Computed values

r2SCAN gives CoRu2PtNi3 intermetallic (Imm2, orthorhombic) a theoretical density of 12.19 g/cm³, a mean nearest-neighbour distance of 2.500 Å, an a-axis lattice constant of 2.604 Å, a lattice constant b of 3.602 Å, a lattice parameter c of 18.36 Å and an avg. distance from Pt to its 12 NNs of 2.661 Å.

r2SCAN+rVV10 gives Mo4Se3Te5 (Cm, monoclinic) a theoretical density of 7.295 g/cm³, a mean nearest-neighbour distance of 2.617 Å, an a-axis lattice constant of 28.36 Å, a lattice constant b of 3.455 Å, a lattice parameter c of 5.982 Å and a lattice parameter β (conventional cell) of 102.2 deg.

r2SCAN gives Ag12In3Au intermetallic (Im-3m, cubic) a theoretical density of 10.53 g/cm³, a mean nearest-neighbour distance of 2.934 Å, an a-axis lattice constant of 8.335 Å, an avg. distance from In to its 12 NNs of 2.952 Å and an avg. distance from Au to its 12 NNs of 2.931 Å.

PBEsol predicts that Mg2Hg2STe3 (Pm, monoclinic) has a theoretical density of 5.743 g/cm³, a mean nearest-neighbour distance of 2.676 Å, an a-axis lattice constant of 7.656 Å, a lattice constant b of 4.481 Å, a lattice parameter c of 14.85 Å and a lattice parameter β (conventional cell) of 101.1 deg.

r2SCAN gives Sr2Cu3S2O3 (Imm2, orthorhombic) a theoretical density of 5.080 g/cm³, a mean nearest-neighbour distance of 2.189 Å, an a-axis lattice constant of 3.745 Å, a lattice constant b of 4.342 Å, a lattice parameter c of 19.22 Å and an avg. distance from O to its 2 NNs of 2.045 Å.

r2SCAN predicts that FeCuPd8Pt intermetallic (Cm, monoclinic) has a theoretical density of 12.12 g/cm³, a mean nearest-neighbour distance of 2.657 Å, an a-axis lattice constant of 13.87 Å, a lattice constant b of 3.903 Å, a lattice parameter c of 6.149 Å and a lattice parameter β (conventional cell) of 106.2 deg.

HSE06 gives SrCa3Cd4P6 (Cm) a theoretical density of 4.361 g/cm³, a mean nearest-neighbour distance of 2.647 Å, an a-axis lattice constant of 15.78 Å, a lattice constant b of 4.292 Å, a lattice parameter c of 11.83 Å and a lattice parameter β (conventional cell) of 126.7 deg.

r2SCAN gives ZrTi2Pt9 (P-3m1) a theoretical density of 17.32 g/cm³, a mean nearest-neighbour distance of 2.775 Å, an a-axis lattice constant of 5.602 Å, a lattice parameter c of 6.854 Å, an avg. distance from Ti to its 12 NNs of 2.792 Å and an avg. distance from Zr to its 12 NNs of 2.816 Å.

r2SCAN gives Na3Pb2Cl8 (sodium lead chloride) (P-1, triclinic) a theoretical density of 3.444 g/cm³, a mean nearest-neighbour distance of 2.745 Å, an a-axis lattice constant of 7.708 Å, a lattice constant b of 7.987 Å, a lattice parameter c of 8.031 Å and an avg. distance from Na to its 6 NNs of 2.836 Å.

PBEsol predicts that MgZnAl4O8 (magnesium zinc aluminum oxide) (Amm2, orthorhombic) has a theoretical density of 4.474 g/cm³, a mean nearest-neighbour distance of 1.907 Å, an a-axis lattice constant of 9.437 Å, a lattice constant b of 2.784 Å, a lattice parameter c of 9.199 Å and an avg. distance from Mg to its 6 NNs of 2.142 Å.

HSE06 predicts that CuAgZnSiS4 (Pc, monoclinic) has a theoretical density of 4.155 g/cm³, a mean nearest-neighbour distance of 2.229 Å, an a-axis lattice constant of 6.310 Å, a lattice constant b of 6.727 Å, a lattice parameter c of 9.699 Å and a lattice parameter β (conventional cell) of 130.3 deg.

PBEsol gives LiCa4Sc3 intermetallic (Cmmm, orthorhombic) a theoretical density of 2.068 g/cm³, a mean nearest-neighbour distance of 3.344 Å, an a-axis lattice constant of 7.987 Å, a lattice constant b of 11.06 Å, a lattice parameter c of 5.491 Å and an avg. distance from Ca to its 8 NNs of 3.407 Å.

HSE06+D3 predicts that HfZr2S5Te (P1) has a theoretical density of 4.797 g/cm³, a mean nearest-neighbour distance of 2.575 Å, an a-axis lattice constant of 6.400 Å, a lattice constant b of 6.400 Å, a lattice parameter c of 7.326 Å and an avg. distance from Hf to its 6 NNs of 2.591 Å.

r2SCAN gives La2Pd3Pt9Sb2 (lanthanum palladium platinum antimonide) (I4/mmm, tetragonal) a theoretical density of 15.30 g/cm³, a mean nearest-neighbour distance of 2.839 Å, an a-axis lattice constant of 5.862 Å, a lattice parameter c of 16.40 Å, an avg. distance from Pd to its 12 NNs of 2.902 Å and an avg. distance from Pt to its 12 NNs of 2.928 Å.

r2SCAN predicts that Ba2HfZr2O8 (barium hafnium zirconium oxide) (C2/m, monoclinic) has a theoretical density of 5.905 g/cm³, a mean nearest-neighbour distance of 2.153 Å, an a-axis lattice constant of 12.54 Å, a lattice constant b of 6.635 Å, a lattice parameter c of 5.513 Å and a lattice parameter β (conventional cell) of 110.5 deg.

HSE06 predicts that LuWN3 (lutetium tungsten nitride) (C2/c, monoclinic) has a theoretical density of 8.858 g/cm³, a mean nearest-neighbour distance of 1.907 Å, an a-axis lattice constant of 11.12 Å, a lattice constant b of 9.469 Å, a lattice parameter c of 6.193 Å and a lattice parameter β (conventional cell) of 112.8 deg.

PBEsol predicts that BiSbWO6 (Cm) has a theoretical density of 8.335 g/cm³, a mean nearest-neighbour distance of 2.003 Å, an a-axis lattice constant of 16.13 Å, a lattice constant b of 3.774 Å, a lattice parameter c of 8.174 Å and a lattice parameter β (conventional cell) of 102.0 deg.

r2SCAN predicts that Ni3PtS4 (nickel platinum sulfide) (Fmmm, orthorhombic) has a theoretical density of 6.330 g/cm³, a mean nearest-neighbour distance of 2.204 Å, an a-axis lattice constant of 6.552 Å, a lattice constant b of 6.806 Å, a lattice parameter c of 11.75 Å and an avg. distance from Pt to its 4 NNs of 2.311 Å.

r2SCAN predicts that In3Se4 (indium selenide) (Fd-3m, cubic) has a theoretical density of 5.651 g/cm³, a mean nearest-neighbour distance of 2.711 Å, an a-axis lattice constant of 11.58 Å and an avg. distance from Se to its 4 NNs of 2.770 Å.

r2SCAN gives Fr3RbCu3Ag intermetallic (Fmmm, orthorhombic) a theoretical density of 5.324 g/cm³, a mean nearest-neighbour distance of 3.703 Å, an a-axis lattice constant of 8.703 Å, a lattice constant b of 12.33 Å, a lattice parameter c of 24.48 Å and an avg. distance from Ag to its 8 NNs of 3.772 Å.

r2SCAN predicts that CaNi4Ga6 (P-6m2) has a theoretical density of 7.140 g/cm³, a mean nearest-neighbour distance of 2.490 Å, an a-axis lattice constant of 6.894 Å, a lattice parameter c of 3.917 Å and an avg. distance from Ni to its 8 NNs of 2.481 Å.

PBEsol gives Cu2Pd3O8 (copper palladium oxide) (Imm2, orthorhombic) a theoretical density of 6.501 g/cm³, a mean nearest-neighbour distance of 1.952 Å, an a-axis lattice constant of 5.571 Å, a lattice constant b of 6.393 Å, a lattice parameter c of 8.238 Å and an avg. distance from Cu to its 4 NNs of 1.865 Å.

r2SCAN predicts that Mg4Pt2AgPd5 intermetallic (C2/m, monoclinic) has a theoretical density of 9.960 g/cm³, a mean nearest-neighbour distance of 2.729 Å, an a-axis lattice constant of 7.981 Å, a lattice constant b of 7.761 Å, a lattice parameter c of 6.388 Å and a lattice parameter β (conventional cell) of 108.2 deg.

PBEsol gives Eu2MgZnAl6 intermetallic (C222, orthorhombic) a theoretical density of 4.449 g/cm³, a mean nearest-neighbour distance of 2.718 Å, an a-axis lattice constant of 6.036 Å, a lattice constant b of 11.36 Å, a lattice parameter c of 6.050 Å and an avg. distance from Mg to its 8 NNs of 2.874 Å.

r2SCAN gives AlBiTaNbO8 (P2, monoclinic) a theoretical density of 7.411 g/cm³, a mean nearest-neighbour distance of 1.941 Å, an a-axis lattice constant of 4.847 Å, a lattice constant b of 5.741 Å, a lattice parameter c of 5.138 Å and a lattice parameter β (conventional cell) of 91.35 deg.

r2SCAN gives Ta2TiVFe2 intermetallic (C2/m, monoclinic) a theoretical density of 11.23 g/cm³, a mean nearest-neighbour distance of 2.536 Å, an avg. distance from V to its 6 NNs of 2.465 Å and an avg. distance from Ti to its 6 NNs of 2.467 Å.

r2SCAN predicts that CaTa2NbO8 (calcium tantalum niobium oxide) (Cm, monoclinic) has a theoretical density of 5.991 g/cm³, a mean nearest-neighbour distance of 1.948 Å, an a-axis lattice constant of 13.20 Å, a lattice constant b of 3.911 Å, a lattice parameter c of 6.933 Å and a lattice parameter β (conventional cell) of 105.3 deg.

HSE06 gives Cs3RbKNaAs2 (P3m1, trigonal) a theoretical density of 3.450 g/cm³, a mean nearest-neighbour distance of 3.548 Å, an a-axis lattice constant of 5.727 Å, a lattice parameter c of 11.79 Å, an avg. distance from Rb to its 11 NNs of 3.813 Å and an avg. distance from Cs to its 11 NNs of 3.872 Å.

PBEsol gives Sn2Ni4SeS5 (Cm, monoclinic) a theoretical density of 5.900 g/cm³, a mean nearest-neighbour distance of 2.307 Å, an a-axis lattice constant of 11.91 Å, a lattice constant b of 6.727 Å, a lattice parameter c of 4.998 Å and a lattice parameter β (conventional cell) of 90.76 deg.

r2SCAN predicts that Si3GeC2 (Cmc21) has a theoretical density of 3.795 g/cm³, a mean nearest-neighbour distance of 1.990 Å, an a-axis lattice constant of 10.04 Å, a lattice constant b of 5.773 Å, a lattice parameter c of 5.464 Å and an avg. distance from C to its 4 NNs of 1.935 Å.

In experiments on Ag6GeSO8 (I41/amd), a = 7.149, c = 18.063 Å (diffraction). r2SCAN gives Ag6GeSO8 (I41/amd) a theoretical density of 6.561 g/cm³, a mean nearest-neighbour distance of 1.861 Å, an a-axis lattice constant of 6.979 Å, a lattice parameter c of 18.29 Å and an avg. distance from Ge to its 4 NNs of 1.767 Å.

r2SCAN gives Mg2Zn4Se2S3Te (Cm, monoclinic) a theoretical density of 4.148 g/cm³, a mean nearest-neighbour distance of 2.413 Å, an a-axis lattice constant of 20.95 Å, a lattice constant b of 4.033 Å, a lattice parameter c of 6.949 Å and a lattice parameter β (conventional cell) of 109.4 deg.